According to r2SCAN, Au₇Sn₂C (P-1) has a volume per atom of 19.5 Å^3/atom.
According to r2SCAN, spinel MgFe₂O₄ has a volume per atom of 10.8 Å^3/atom. Measurements on MgFe2O4 (Fd-3m) find a volume of 10.43 Å³/atom (diffraction).
At the r2SCAN level, LaCu3O6 (P31m) shows a volume per atom of 11.9 Å^3/atom.
At the r2SCAN level, InTiO (P321) shows a volume per atom of 16.2 Å^3/atom.
At the r2SCAN level, Y₂MoO₅ (C2/m) shows a volume per atom of 13.2 Å^3/atom.
At the HSE06 level, CaNiScO₄ (P2₁/c) shows a volume per atom of 11.2 Å^3/atom.
According to r2SCAN, Sr₂MoOS₃ (Immm) has a volume per atom of 20.9 Å^3/atom.
According to r2SCAN, Ba₅C₂F₂ (I4/mmm) has a volume per atom of 37.6 Å^3/atom.
According to r2SCAN, C (Pmma) (no spin) has a volume per atom of 9.7 Å^3/atom. As measured, C (Fd-3m) has a volume of 5.67 Å³/atom (323 K, diffraction).
At the r2SCAN level, NbGe₅ (P-1) (no spin) shows a volume per atom of 20.0 Å^3/atom.
At the r²SCAN+rVV10 level, Y₂PtSe₄ (P2₁/m) shows a volume per atom of 24.2 Å^3/atom.
At the r²SCAN+rVV10 level, Ta₃Ir₃Bi₂ (P4/nmm) shows a volume per atom of 19.6 Å^3/atom.
According to r²SCAN+rVV10, CrMo₅Te₈ (P1) has a volume per atom of 25.7 Å^3/atom.
According to r²SCAN+rVV10, LaGaTe₃ (Pmn2₁) has a volume per atom of 32.1 Å^3/atom.
According to r2SCAN, SrCaMoTe4 (Pbam) has a volume per atom of 32.5 Å^3/atom.
According to r2SCAN, YAl₄N₅ (R3m) has a volume per atom of 11.5 Å^3/atom.
According to r²SCAN+rVV10, Pb2S (Pmma) has a volume per atom of 27.8 Å^3/atom.
At the r2SCAN level, TiIn₂Ge (P6₃/mmc) shows a volume per atom of 21.5 Å^3/atom.
According to r2SCAN, Y₂CoNi₉ (Immm) has a volume per atom of 13.3 Å^3/atom.
At the r2SCAN level, TiBe₃O (P3) shows a volume per atom of 9.5 Å^3/atom.
At the r²SCAN+rVV10 level, SrGePN3 (P21) shows a volume per atom of 14.2 Å^3/atom.
According to r²SCAN+rVV10, IrPtSnSiSb (P2₁) has a volume per atom of 19.2 Å^3/atom.
According to r2SCAN, Sc₂Ir₂B (C2/c) has a volume per atom of 16.2 Å^3/atom.
At the r²SCAN+rVV10 level, Li26AgBi9 (P31m) shows a volume per atom of 18.6 Å^3/atom.